Computed values

When WNi3Mg2 (P4/mmm) is calculated with MS-B86bl, the mean density of states in a window of roughly ±0.4 eV centred on E_F is 0.559 states/eV per atom.
When ZrSc₇Sb₄ (I4̄2m) is calculated with PBEsol, the mean density of states in a window of roughly ±0.4 eV centred on E_F is 0.849 states/eV per atom, the Hill shear modulus is 43.40 GPa, the Young's modulus (Voigt–Reuss–Hill average) is 110.8 GPa, the highest zone-center phonon frequency of the computed cell is 280.4 cm⁻¹, the Sc₂Sb–Zr₂Sb mixing energy (P4/nmm endmembers as reference) is -3.904 meV atom⁻¹ and the isotropic Poisson ratio (VRH) is 0.277.
When Mg₄Sc₄CoNi (Cmmm) is calculated with HISS, the mean density of states in a window of roughly ±0.4 eV centred on E_F is 0.329 states/eV per atom, the spin polarization near the Fermi level is 11.74 %, the highest spin magnetic moment among all atomic sites is 1.840 μB and the Mg₂Sc₂Co–Mg₂Sc₂Ni mixing energy (I4/mmm endmembers as reference) is -21.75 meV atom⁻¹.
When La₃ScO (Pm3̄m) is calculated with HSE06, the mean density of states in a window of roughly ±0.4 eV centred on E_F is 0.754 states/eV per atom.
We ran HSE06 on TaMn₃S₈ (R3̄m) and found that its mean density of states in a window of roughly ±0.4 eV centred on E_F is 0.238 states/eV per atom, its spin polarization near the Fermi level is 96.97 % and its highest spin magnetic moment among all atomic sites is 3.625 μB.
Measurements on SrFeO3 (Pm-3m) find an ordered moment of 2.96 μB (for Fe, at 2 K, by neutron diffraction, on a single crystal). When cubic perovskite SrFeO₃ (Pm3̄m) is calculated with LDA, the mean density of states in a window of roughly ±0.4 eV centred on E_F is 0.251 states/eV per atom, the spin polarization near the Fermi level is -34.28 % and the highest spin magnetic moment among all atomic sites is 2.530 μB.
When ordered CoAlSi₀.₅Ge₀.₅ (Imma) is calculated with HSE06, the mean density of states in a window of roughly ±0.4 eV centred on E_F is 0.238 states/eV per atom, the spin polarization near the Fermi level is 10.70 %, the highest zone-center phonon frequency of the computed cell is 429.7 cm⁻¹ and the highest spin magnetic moment among all atomic sites is 0.822 μB.
We ran r2SCAN+SOC on ZrNb₂ReS₈ (P3m1) (remark: doubtful: the cells may be in different spin or electronic states, so their differences needn't come from the stated change) and found that its mean density of states in a window of roughly ±0.4 eV centred on E_F is 0.574 states/eV per atom and its highest spin magnetic moment among all atomic sites is 0.336 μB.
When Au₂Pb₂BiSb (P4̄m2) is calculated with HSE06 (remark: doubtful), the mean density of states in a window of roughly ±0.4 eV centred on E_F is 0.259 states/eV per atom.
When AlB2-type HfB₂ is calculated with r²SCAN, the mean density of states in a window of roughly ±0.4 eV centred on E_F is 0.097 states/eV per atom, the Drude plasma energy ħω_p averaged over directions is 4.833 eV, the ab-plane unscreened plasma frequency is 4.903 eV, the c-axis Drude plasma frequency is 4.690 eV, the mean ρ_0 × λ over crystal directions is 21.63 10⁻¹⁶ Ω m² and the in-plane ρλ product is 21.00 10⁻¹⁶ Ω m².
When ordered NbS₀.₇₅Se₁.₂₅ (P3m1) is calculated with LDA, the mean density of states in a window of roughly ±0.4 eV centred on E_F is 0.742 states/eV per atom.
Measurements on MgB2 (P6/mmm) find a plasma energy of 6.3 eV (in the basal plane, 295 K, ellipsometry and reflectivity) and a plasma energy of 6.3 eV (roughly, along c, from the spectral weight below 1.7 eV, at room temperature, by ellipsometry and reflectivity, on a single crystal). When AlB2-type MgB₂ is calculated with r²SCAN, the mean density of states in a window of roughly ±0.4 eV centred on E_F is 0.213 states/eV per atom, the Drude plasma energy ħω_p averaged over directions is 7.088 eV, the ab-plane unscreened plasma frequency is 7.255 eV, the c-axis Drude plasma frequency is 6.742 eV, the mean ρ_0 × λ over crystal directions is 9.313 10⁻¹⁶ Ω m² and the in-plane ρλ product is 8.634 10⁻¹⁶ Ω m².
When ordered Au₂AgZn₀.₅Cd₀.₅ (I4/mmm) is calculated with TM, the mean density of states in a window of roughly ±0.4 eV centred on E_F is 0.287 states/eV per atom.
When ordered WTiS₃.₅Se₀.₅ (P3m1) is calculated with r2SCAN+D3(BJ), the mean density of states in a window of roughly ±0.4 eV centred on E_F is 0.253 states/eV per atom.
We ran r²SCAN on Zr6C5 (C2/m) (on the lattice of Ti6C5) and found that its mean density of states in a window of roughly ±0.4 eV centred on E_F is 0.217 states/eV per atom.
We ran r²SCAN on ordered Cu₂GeSe₀.₅S₀.₅Te₂ (Cm) and found that its mean density of states in a window of roughly ±0.4 eV centred on E_F is 0.285 states/eV per atom, its highest zone-center phonon frequency of the computed cell is 272.5 cm⁻¹ and its Cu₂GeSeTe₂–Cu₂GeSTe₂ mixing energy (Imm2 endmembers as reference) is 1.318 meV atom⁻¹.